DFT results

Cu2F4S2Sr3 (I4/mmm) by hybrid DFT (HSE06) => calculated energy band gap 3.03 eV
KRbSe2Te (Cm) by GW (G₀W₀@r2SCAN) => calculated energy band gap 2.05 eV
FrBiF6 (R-3) by hybrid DFT (HSE06) => calculated energy band gap 5.14 eV
Ba3SiO (R-3) by hybrid DFT (HSE06) => calculated energy band gap 0.00 eV; vs lab value: Ba3SiO (orthorhombic inverse perovskite, Pnma): band gap 0.62 eV (ceramic, 300 K, diffuse reflectance)